Calculated properties

Formula  Space group  Method  Mean atomic volume [A^3/atom]  experiment
CdTe  Pm-3n  r²SCAN+rVV10  43.3  CdTe (F-43m): volume = 34.01 Å³/atom (diffraction)
rhombohedral ZnNi(BO3)2  R-3  r²SCAN+U  8.5  -
tetragonal Sn2IrO6  P42/mnm  HSE06  11.6  -
orthorhombic Cu2GeO3  Cmc21  PBEsol  12.4  -
AgCdGaTe3  Cm  r²SCAN+rVV10  31.7  -
rhombohedral Ir3B  R-3c  r2SCAN  12.9  -
InGa3N4  P-43m  r²SCAN+rVV10  12.3  -
tetragonal MgCdS2  I-42d  r2SCAN  23.9  -
trigonal CaGe2  P-3m1  r2SCAN  23.0  -
K2Ba3Ta2W2O15  P-3m1  r2SCAN  13.6  -
double perovskite Ca2FeWO6  P21/c  r²SCAN+U  11.8  -
orthorhombic Rh3IrW2O12  Cmm2  r²SCAN+U  10.8  -
monoclinic WMoTe4  Cm  r2SCAN  27.3  -
tetragonal AgAlGe2As4  I-4  r2SCAN  23.5  -
monoclinic CsAg3Hg2SnAs4Te2Se10  C2  r²SCAN+rVV10  29.1  -
monoclinic BaScSnWO5N  Cm  r2SCAN  13.9  -
rhombohedral SrLa2O4  R-3m  HSE06  19.9  -
triclinic Sn2GeRuS4  P1  HSEsol  20.8  -
TlAgSc2Te4  Cmcm  r2SCAN  29.6  -
Ga2O2NCl5  P-1  r²SCAN+rVV10  24.7  -
trigonal CdNb6S8  P-3  r2SCAN  18.2  -
trigonal Al4GeSiTe2  P3m1  r²SCAN+rVV10  26.1  -
IrZnGa  Fdd2  r2SCAN  13.9  -
monoclinic BiNiO3  P21/m  r²SCAN+U  11.6  -